Simulation summary

crystal & measured & functional & remark & highest zone-center phonon frequency [cm⁻¹] \\
\hline
γ-TaNO & TaNO (P21/c): highest zone-centre phonon = 835 cm⁻¹ (powder, Raman at ambient conditions) & r2SCAN+D3(BJ) & without LO-TO splitting & 974 \\